Calculated properties

| Crystal | Symmetry | Method | Average volume per atom [Å^3/atom] | observed |
|---|---|---|---|---|
| cubic In26BN27 | F-43m | r²SCANh | 15 | - |
| monoclinic ordered Sb2Te2.5S0.5 | Cm | r²SCAN+rVV10 | 32 | - |
| trigonal Sc2Rh3Sn | P-3m1 | DFT (r2SCAN) | 16 | - |
| tetragonal Nb3Sb | I-42m | DFT (r2SCAN) | 19 | Nb3Sb (Pm-3n): volume 18.19 Å³/atom (diffraction) |
| tetragonal YRu2Ge2 | I4/mmm | DFT (r2SCAN) | 18 | volume 17.56 Å³/atom (diffraction) |
| Y12MgCo5 | Immm | DFT (r2SCAN) | 25 | - |
| monoclinic Ca3MoO6 | P21/c | r²SCAN+rVV10 | 13 | - |
| hexagonal Y3GeN2 | P63/mmc | r²SCAN+rVV10 | 18 | - |
| triclinic Ba24AgMo7O48 | P-1 | DFT (r2SCAN) | 16 | - |
| orthorhombic HfRuGe2 | Pbam | DFT (r2SCAN) | 16 | - |
| monoclinic InNb3O9 | P21 | DFT (r2SCAN) | 13 | - |
| monoclinic Mn5V4O12 | C2/c | r²SCAN+U | 11 | - |
| orthorhombic Ca2Ga3 | Cmcm | DFT (r2SCAN) | 24 | - |
| trigonal ZrTaN | P3m1 | DFT (r2SCAN) | 15 | - |
| tetragonal carbon ditelluride | I-42d | r²SCAN+rVV10 | 25 | - |
| orthorhombic BaCe2O4 | Pnma | r²SCAN+rVV10 | 17 | - |